First-principles data

* fluorite-type CoSi2, -1% isotropic strain within the (001) plane: r2SCAN mass density 5.135 g/cm³, nearest-neighbor distance averaged over all atoms 2.295 angstrom, minimum first-shell coordination distance d_min of Co 2.295 angstrom, maximum distance from Co to its first-shell neighbors 2.295 angstrom, out-of-plane strain ε⊥ for the (001) orientation 1.278 %; vs experimental value: unstrained CoSi2 (cubic, Fm-3m): density 4.94 g/cm³ (theoretical density)
* AlSb (Pmmn, no. 59), +1.6% isotropic strain within the (100) plane: r2SCAN (remark: doubtful: differences from other cells or methods may come from unequal k-meshes, smearings or other settings) softest optical mode frequency at q = 0 (negative if unstable) 139.1 1/cm
* La2TaNbO8 (P2, no. 3), constrained to the Lu2TaNbO8 lattice: r2SCAN (remark: doubtful) directionally averaged hole effective mass (harmonic mean) 1.178 m₀
* Se (C2/m, no. 12), at 4.5 GPa: PET-OMat-S (machine-learned potential) (remark: doubtful: it relaxed to a cell whose proportions differ from the given one's by over 8%) mean atomic volume 21.8 Å³/atom; vs experimental value: Se (P21/c) at ambient pressure: volume 28.47 Å³/atom (173 K, diffraction)